Calculated properties

At the HISS+SOC level, LiAg2AsTe4 (I-4, no. 82) shows a theoretical band gap of 0.70 eV.
At the PET-OMat-S (machine-learned potential) level, TiGe3O8 (C2/m) shows a volume of 10.0 Å³/atom.
According to DFT-r2SCAN, Si2Ge3 (C2/m, no. 12) has a formation energy of 0.01 eV/atom.
According to r2SCAN+SOC, Be4PbSSe4 (I-4m2, no. 119) has a theoretical band gap of 0.35 eV.
According to DFT-PBEsol, InAgTe2 (I-42d, no. 122) (-0.8% equibiaxial strain in (100)) has a volume of 32.8 Å³/atom. When unstrained InAgTe2 (I-42d) is measured, the volume is 33.02 Å³/atom (diffraction).
According to WC, Ga4In2PSb5 (P3m1, no. 156) has a volume of 29.4 Å³/atom.
According to r2SCAN+SOC, Al7AgY2 (P-4m2, no. 115) (remark: doubtful: it includes the strain energy of another functional's geometry) has a formation energy of -0.33 eV/atom.
At the DFT-r2SCAN level, NbW3Ni2Al6 (R3m) shows a formation energy of -0.38 eV/atom.
At the DFT-r2SCAN level, AlGaN2 (Pmmn, no. 59) ([010]–[001] shear strain: +1.5%) shows an energy relative to the unstrained cell of 1.725 meV/atom and a shear stress of 4.167 GPa.
At the WC level, Zn3Ca2Sr (P4/mmm, no. 123) shows a volume of 25.1 Å³/atom.
At the DFT-r2SCAN level, Ba2La2O2S3 (C2/m) shows a volume of 26.1 Å³/atom.
At the DFT-PBEsol level, AlGaIrCa (R3m, no. 160) shows an elastic Debye temperature of 292.0 K.